First-principles data

Q: What does GGA-PBE give for tetragonal MnFeNi6 (P4/mmm, No. 123)?
A: The lattice constant a is 3.559 Å, the lattice constant c is 7.108 Å, the density is 8.538 g/cm³, the mean distance to the nearest neighbour is 2.499 Å, the shortest distance from Ni to its first shell of neighbours is 2.493 Å and the longest distance from Ni to its first shell of neighbours is 2.536 Å.

Task: estimate the SevenNet-l3i5+D3(BJ) (machine-learned potential) result for rhombohedral MgI2 (magnesium diiodide) (R-3m, No. 166).
Answer: volume 33.9 Å³ per atom
In experiments on MgI2 (P-3m1), the volume is 34.18 Å³/atom (150 K, diffraction).

Task: estimate the GGA-PBEsol result for cubic scandium(III) nitride.
Answer: formation energy -2.12 eV per atom
In the lab, it shows a formation enthalpy of -284.5 kJ/mol (single crystal, 298 K).

Q: What does HSEsol give for tetragonal TaBiV2O10 (P4, No. 75)?
A: The calculated band gap is 1.50 eV.

Task: estimate the rSCAN result for orthorhombic SrVP2 (Cmce, No. 64).
Answer: calculated band gap 0.00 eV

Task: estimate the optB88-vdW result for hexagonal NbSiC2 (P63mc, No. 186) (P = 10 GPa).
Answer: volume 12.0 Å³ per atom

Q: What does GGA-PBEsol give for an ultrathin sheet of PbF2 (plumbous fluoride)?
A: The ionization energy is 6.83 eV.

Task: estimate the r2SCAN meta-GGA result for orthorhombic Ba3ZrTi2O9 (Pmm2, No. 25).
Answer: calculated band gap 2.62 eV

Q: What does PET-MAD-S 1.6 (machine-learned potential) give for tetragonal Hf3ZrO8 (P-4m2, No. 115) (biaxially strained by +0.8% in the (100) plane)?
A: The energy relative to the unstrained cell is 1.467 meV/atom and the mean in-plane stress, positive in tension is 2.483 GPa.

Q: What does GGA-PBEsol give for orthorhombic VOTe (Pmn21, No. 31)?
A: The volume is 16.8 Å³ per atom.

Task: estimate the SevenNet-0 (machine-learned potential) result for ZnPdO2 (Pmna).
Answer: lowest optical phonon at the zone centre (negative if imaginary) -54.00 cm⁻¹

Q: What does GGA-PBEsol give for CoCuSbAs (P3m1)?
A: The density of states within about 0.2 eV of the Fermi level is 0.656 states/eV per atom and the mean Fermi velocity is 4.557 10⁵ m/s.

Q: What does GGA-PBE give for SrCo2As2 (I4/mmm)?
A: The magnetic moment is 0.18 μB per atom.

Task: estimate the PBE+D3(BJ) result for MgAgAs-type LuAuSn (under uniaxial strain of +0.8% in the [001] direction).
Answer: density of states within about 0.2 eV of the Fermi level 0.078 states/eV per atom

Q: What does r2SCAN0 give for cubic GeTiO4 (F-43m, No. 216)?
A: The calculated smallest direct gap is 7.402 eV.

Q: What does GGA-PBEsol give for monoclinic Cu2SnS3 (dicopper tin trisulfide) (Cm, No. 8) (ordered Cm structure) (remark: doubtful: it includes the strain energy of another functional's geometry)?
A: The energy relative to the Cc order is 57.83 meV/atom.

Task: estimate the PET-MAD-S 1.6 (machine-learned potential) result for rhombohedral HfNb3N4 (R-3m, No. 166) (remark: without LO-TO splitting).
Answer: highest zone-center phonon 506 cm⁻¹

Q: What does PET-OMat-S (machine-learned potential) give for triclinic Hg4S2SeTe (P1, No. 1) (ordered, space group P1, 50% unlike pairs)?
A: The volume is 30.3 Å³ per atom.

Task: estimate the MACE-MPA-0 (machine-learned potential) result for SrPbTiSnO6 (P4/nmm).
Answer: formation energy -2.40 eV per atom

Task: estimate the PET-OMat-S (machine-learned potential) result for Nb4TaN5 (R-3m).
Answer: lowest optical phonon at the zone centre (negative if imaginary) 72.47 cm⁻¹

Task: estimate the GGA-PBE result for Ba2TiSnO6 (Pmm2) (+2% biaxial strain in the (001) plane).
Answer: lattice constant a 4.183 Å, lattice constant b 8.310 Å, lattice constant c 4.110 Å, density 6.244 g/cm³, mean distance to the nearest neighbour 2.162 Å and shortest distance from Ba to its first shell of neighbours 2.838 Å

Task: estimate the GGA-PBE result for tetragonal CaZrO3 (calcium zirconium trioxide) (P4mm, No. 99) (constrained to the PbZrO3 lattice).
Answer: electron effective mass 0.66 electron masses

Task: estimate the PET-OMAD-S (machine-learned potential) result for RuC2 (Pmmn).
Answer: formation energy 0.51 eV per atom

Task: estimate the rigid-ion Morse (force field) result for orthorhombic perovskite scandium orthoaluminate (under uniaxial strain of +3% in the [001] direction).
Answer: volume 9.6 Å³ per atom
In the lab, unstrained ScAlO3 (Pnma) shows a volume of 9.30 Å³/atom (293 K, diffraction).